Calculated properties

## Mn2Ga3 intermetallic in P-3m1, spins ferromagnetic
BEEF-vdW results
theoretical band gap: 0.00 eV

## Zr2CoNiSi2 in C2/m, +1.5% uniaxial strain along [100]
r²SCAN+SOC results
N(E) within ~0.2 eV of E_F: 0.553 states/eV per atom

## niobium phosphide Nb3P4 in Immm
DFT-r2SCAN results
mass per unit volume: 6.163 g/cm^3
⟨d_NN⟩: 2.326 Å
a-axis lattice constant: 3.325 Å
b: 4.528 Å
c-axis lattice parameter: 14.41 Å
average distance from the P site to its first coordination shell: 2.337 Å

## vanadium iron carbide VFe2C in Pna2_1, -2.25% uniaxial strain along [100], other dimensions held
DFT-PBEsol results
magnetization M: 0.25 μ_B/atom

## ordered Ge1.5Si1.5C4 in R3m
DFT-PBEsol results
remark: doubtful
average electron effective mass: 0.31 m0

## TmMg3 intermetallic in Pm-3m
DFT-PBEsol results
V/N: 25.4 A^3/atom

## ZrRuCoIn intermetallic in F-43m
MACE-MPA-0 (machine-learned potential) results
E_f: -0.31 eV atom⁻¹

## ordered Cd0.8Zn0.2Se0.2Te0.8 in Cm
DFT-PBEsol results
G_VRH: 15.92 GPa
Young's modulus (Voigt–Reuss–Hill average): 42.68 GPa
ν_H: 0.341
speed of sound (longitudinal, polycrystalline): 3.364 km s⁻¹
polycrystalline transverse sound velocity: 1.654 km s⁻¹

## scandium sulfide Sc3S4 in C2/m
AM05 results
theoretical band gap: 0.00 eV

## Sn3Ga intermetallic in Pm-3m
MACE-MPA-0 (machine-learned potential) results
G_VRH: 8.34 GPa
Young's modulus (Voigt–Reuss–Hill average): 23.82 GPa
elastic tensor component C11: 58.66 GPa
elastic tensor component C12: 53.04 GPa
elastic tensor component C44: 16.61 GPa
ν_H: 0.428

## calcium titanium tin oxide Ca2Ti2SnO8 in C2/m, -1.5% uniaxial strain along [001]
DFT-PBEsol results
remark: doubtful
average electron effective mass: 2.17 m0

## ordered TlGaSe0.5Te1.5 in Fmm2
PET-MAD-S 1.6 (machine-learned potential) results
E_f: -0.52 eV atom⁻¹

## Pd2PTe3 in P-3m1
DFT-r2SCAN results
N(E) within ~0.4 eV of E_F: 0.417 states/eV per atom

## tantalum silver oxide Ta2AgO6 in P-1
TM results
remark: doubtful: it includes the strain energy of another functional's geometry
E_f: -2.18 eV atom⁻¹

## SnSe2 in R-3m, +1% uniaxial strain along [11-20]
HSE06+D3 results
V/N: 27.3 A^3/atom
experiment: unstrained SnSe2 (P-3m1): volume = 25.73 Å³/atom (diffraction)

## magnesium acetylide in P4_2/mnm, +1.6% biaxial strain in the (001) plane
DFT (LDA) results
50th-percentile optical transition energy: 6.374 eV
strain energy per atom: 4.515 meV/atom
average in-plane stress (tensile positive): 3.648 GPa

## cadmium beryllium telluride Cd3Be2Te5 in Imm2
GLLB-SC results
average electron effective mass: 0.14 m0

## hcp hafnium in P6_3/mmc
LAK results
remark: doubtful: it includes the strain energy of another functional's geometry
relative total energy (R-3m phase taken as zero): -37.35 meV/atom

## FeRh4ZnPb2 intermetallic in P4/mmm
PBEsol+DMFT results
largest long-lived d-shell local moment in the paramagnetic state: 2.939 μB
instantaneous d-shell moment (maximum over sites): 3.058 μB

## CoIn3 intermetallic in P4_2/mnm
DFT-r2SCAN results
V/N: 20.5 A^3/atom
experiment: volume = 20.70 Å³/atom (diffraction)

## Bi2SbS2 in C2/m, +3% biaxial strain in the (001) plane
DFT-HSE06 results
theoretical band gap: 0.69 eV

## vanadium nickel telluride VNi2Te6 in C2/m
r²SCAN+rVV10 results
magnetization M: 0.21 μ_B/atom

## NaC in Immm
MN15 results
theoretical direct band gap: 5.904 eV

## molybdenum niobium tin sulfide Mo2NbSnS8 in Amm2, -2.4% uniaxial strain along [001]
HSE12 results
N(E) within ~0.4 eV of E_F: 0.200 states/eV per atom